First-principles data

Calculations on Ga3PAs2 (010) [Imm2] (slab thickness = 5.9 Å) with PBEsol yield a γ_surf of 0.76 J/m^2. Calculations on a substitutional Se impurity at the S site (SeS) in Sb2STe2 [R3m] (1/7 substitution) with PBE+D3(BJ) yield a lattice constant a of 4.148 angstrom, a lattice parameter c of 29.11 angstrom, an average distance from the impurity site to the 3 nearest atoms of 2.849 angstrom and a relative variation of the volume per atom of 0.632 %. Calculations on Rb2ClI [P4/mmm] with PET-OMat-S+D3(BJ) (machine-learned potential) yield a Hill-averaged shear modulus G_H of 7.63 GPa, a Hill-averaged Young's modulus of 19.71 GPa, an elastic stiffness constant C11 of 36.74 GPa, an elastic stiffness constant C12 of 4.97 GPa, an elastic stiffness constant C13 of 5.88 GPa and an elastic stiffness constant C33 of 35.36 GPa. With PBEsol, we obtain for the (11-20) surface of CsLuS2 [R-3m] (7.9 Å film) an ionization potential (IP) of 4.28 eV. Calculations on Bi4Se5S [Pm] with PBE+D3(BJ) yield a computed bandgap energy of 0.30 eV. Calculations on ScAl2InO6 [R3] with PBEsol yield an average ε_∞ of 4.123, a n_avg (long-wavelength limit, mean over directions) of 2.030 and a birefringence (n_e − n_o) of -0.071. With PBE, we obtain for SnGe2SeTe2 [P3m1] a computed bandgap energy of 0.28 eV. With PBEsol, we obtain for Na5LiCl4Br2 [C2] a total (electronic + ionic) dielectric constant of 11.6. With PBEsol, we obtain for the (11-20) surface of Be2YN2Br [P-6m2] (9.4 Å film) (remark: doubtful: the cells may differ in a second way, such as a distortion that only some of them made, so their differences needn't come from the stated change) an ionization potential (IP) of 3.75 eV. With PBE, we obtain for the (0001) surface of β-Ge3N4 [P63/m] (6.2 Å film) a conduction band minimum below the vacuum level of 5.21 eV. With optB88-vdW, we obtain for HfZrN2 [P3m1] (remark: doubtful: it includes the strain energy of another functional's geometry) an E_f of -2.06 eV per atom. Calculations on the (001) surface of orthorhombic BaI2 [Pnma] (5.4 Å film) with PBE yield an average nearest-neighbor distance ⟨d_NN⟩ of 3.485 angstrom, a slab thickness d between the centres of the outermost atoms of 3.421 angstrom and a minimum interatomic distance of 3.485 angstrom. Calculations on the (11-20) surface of dicalcium nitride (Ca2N) [R-3m] (slab thickness = 8.9 Å) with PBEsol yield a DOS within ~0.2 eV of E_F of 0.358 states/eV per atom. Calculations on In4NPAs2 [R3m] with r2SCAN yield a DOS within ~0.2 eV of E_F of 0.076 states/eV per atom. Calculations on Al5InAs4Sb2 [C222] with SevenNet-l3i5 (machine-learned potential) yield an E_f of -0.33 eV per atom. With r2SCAN, we obtain for a neutral Zr vacancy in ZrSi2 [Cmcm] (54-atom cell, Si-rich) a formation enthalpy of 1.79 eV. With PBEsol, we obtain for Co2NiGe [Fm-3m] a lowest optical-branch frequency at the BZ center (negative for an imaginary mode) of 174.2 cm-1. With PBEsol, we obtain for Cu2Al3 (0001) [P-3m1] (slab thickness = 5.0 Å) an average nearest-neighbor distance ⟨d_NN⟩ of 2.495 angstrom, a slab thickness d between the centres of the outermost atoms of 3.361 angstrom and a minimum interatomic distance of 2.482 angstrom. With PBEsol, we obtain for Nb2AsP (100) [Imm2] (slab thickness = 8.4 Å) a γ_surf of 2.71 J/m^2. With PBEsol, we obtain for GaScAl2O6 [R3] a mixing energy relative to GaAl3O6 and GaSc3O6 in the R3 structure of 22.20 meV atom⁻¹. With LDA, we obtain for a substitutional Zn impurity at the Co site (ZnCo) (next to 6 Co, 1 Ge and 6 Si) in Co4GeSi3 [R3] (1/16 substitution) (remark: doubtful: it includes the strain energy of another functional's geometry) a substitution energy E_sub of 2.46 eV. As measured, CuI (F-43m) has an electron affinity of 2.1 eV. With PBEsol, we obtain for the (110) surface of marshite (copper(I) iodide) (slab thickness = 18.9 Å) a conduction band minimum below the vacuum level of 3.26 eV. Calculations on a neutral Fe monovacancy (VFe) in iron mononitride (FeN) [I-4m2] (+2.4% biaxial (001) strain, 32-atom supercell, Fe-rich conditions) with PBEsol (remark: doubtful) yield a formation enthalpy of 1.60 eV. Calculations on a nanosheet of BiSbTe3 [C2/m] (layer count 2) with HSE06 yield an ionization potential (IP) of 4.98 eV. Calculations on a substitutional P impurity at the S site (PS) (site 3 of 3) in Ga8Se5S3 [P3m1] (1/9 substitution) with r²SCAN+D3(BJ) (remark: doubtful) yield a net magnetic moment of the simulation cell (spin only) of 0.125 Bohr magnetons and a largest single-site spin moment (m_max) of 0.034 Bohr magnetons. Calculations on a sheet of BiSb3Se2Te4 [Cm] (1 layer) with PBE0@PBE yield a conduction band minimum below the vacuum level of 3.85 eV. Calculations on a substitutional As impurity at the S site (AsS) (site 2 of 4) in TiMoS4 [R3m] (1/16 substitution) with r2SCAN (remark: doubtful: it includes the strain energy of another functional's geometry) yield a substitution energy E_sub of 2.39 eV. With LDA, we obtain for a neutral interstitial C atom (C_i) in yttrium hexaboride (YB6) [Pm-3m] (Y-rich case, periodic cell with 28 atoms) (remark: doubtful: it includes the strain energy of another functional's geometry) a formation enthalpy of 3.27 eV. Experiment gives WS2 (R3m) an electron affinity of 3.62 eV (film, 1 layer, inverse photoemission with UPS). Calculations on a nanosheet of 2H-tungsten disulfide (layer count 3) with BLYP yield a conduction band minimum below the vacuum level of 3.75 eV. When bulk In2O3 (cubic bixbyite, Ia-3) is measured, the band gap is 2.7 eV (single crystal, photoemission). With HSE06@PBE, we obtain for corundum-type indium oxide (0001) (slab thickness = 4.9 Å) a computed minimum vertical band gap of 2.539 eV. With PBE+D3(BJ), we obtain for a nanosheet of W3MoS6Se2 [Cm] (layer count 2) (remark: doubtful) an ionization potential (IP) of 5.59 eV. In experiments on LaVO4 (P21/c), the optical gap is 3.4 eV (roughly, from a Tauc plot that assumes an indirect gap, at room temperature, by diffuse reflectance, on a polycrystal). With LDA, we obtain for the (110) surface of tetragonal LaVO4 [I41/amd] (10.5 Å film) a computed bandgap energy of 2.84 eV.